V5Pd [Cmmm] by r2SCAN+rVV10 -> calculated band gap 0.0 eV
HfMo2O8 [P-3m1, trigonal], biaxially strained by -3.6% in the (0001) plane, cell otherwise fixed by DD-RSH-CAM -> calculated band gap 6.4 eV
NaAuPbSe2 [P2/c, monoclinic] by DSH+SOC -> calculated band gap 1.4 eV
MgZn2PBr3 [Pm, monoclinic], at the lattice parameters of CdZn2PBr3 by HSE06 -> calculated band gap 2.8 eV
SrPdGe3 [Fmm2, orthorhombic] by AM05 -> calculated band gap 0.0 eV; vs observed: SrPdGe3 (BaNiSn3 type, I4mm): band gap 0 eV (a metal, no gap)
HfTiAuCu [P4mm] by HISS -> calculated band gap 0.0 eV
MgZrAuZn [F-43m, cubic], at the lattice parameters of MgZrAuAg by LDA (VWN)+SOC -> calculated band gap 0.0 eV
PdTl2F6 [Fm-3m, cubic], -2.25% strain along [110], no Poisson relaxation by HSE06 -> calculated band gap 2.9 eV
HfTa3Pd2Sb6 [Fmm2, orthorhombic] by HSE06 -> calculated band gap 0.0 eV
B19 WIr [Pmma], -0.75% biaxial strain in the (100) plane by HSE06 -> calculated band gap 0.0 eV
Rb4HClBr2 [P2/m], -3% uniaxial strain along [001] by DD-r2SCANH -> calculated band gap 6.5 eV
Zn2HfO4 [Imma, orthorhombic] by r²SCAN -> calculated band gap 2.7 eV
BaBiO3 [P-1, triclinic] by HSE06 -> calculated band gap 0.9 eV
Pt3Te4Se2 [R3, rhombohedral] by rVV10 -> calculated band gap 0.0 eV
Hf2Ti2O [P-3m1, trigonal] by HISS -> calculated band gap 0.0 eV
NaAgLiRhH6 [F-43m, cubic] by AM05 -> calculated band gap 2.5 eV
K2ZrO3 [Cmmm, orthorhombic] by HSE06 -> calculated band gap 3.8 eV
CdMg3S3Se [Pmm2, orthorhombic] by HSE06 -> calculated band gap 3.4 eV
PdCu5 [P-62m, hexagonal] by LDA -> calculated band gap 0.0 eV
Ag2CdZn3AlGaS8 [P1] by mBEEF -> calculated band gap 2.4 eV
Mg2Se3O [P21, monoclinic], at the lattice parameters of Mg2S3O by r2SCAN+D4 -> calculated band gap 1.2 eV
HfCoZn [Cmcm], +1.5% uniaxial strain along [100], other dimensions held by HSE06 -> calculated band gap 0.0 eV
Sc3GaN [Pm-3m] by vdW-DF2 -> calculated band gap 0.0 eV
V2Ru3 [I4/mmm, tetragonal] by HSE06 -> calculated band gap 0.0 eV
Hg2Tl4Cl3F [C222, orthorhombic] by HSE06 -> calculated band gap 2.8 eV
W4C3 [Cmmm, orthorhombic], at the lattice parameters of V4C3 by HSE06 -> calculated band gap 0.0 eV
InGa2AlP4 [I-42m, tetragonal] by r²SCAN -> calculated band gap 1.9 eV
VRh [Pm-3m, cubic] by HSE06 -> calculated band gap 0.0 eV
ordered Rb0.8Li0.2I [R-3m, rhombohedral] by HSE06 -> calculated band gap 4.6 eV
perovskite CaTiO3 [Pnma, orthorhombic] by PBEsol+U -> calculated band gap 3.0 eV; vs observed: band gap 3.4 eV (n-type)
rock-salt NaCl [Fm-3m] by PBEsol -> calculated band gap 5.0 eV; vs observed: band gap 8.5 eV (NaCl type)
NiTe2 [Pa-3, cubic] by PBEsol -> calculated band gap 0.0 eV; vs observed: NiTe2 (P-3m1): band gap 0 eV (a metal, no gap)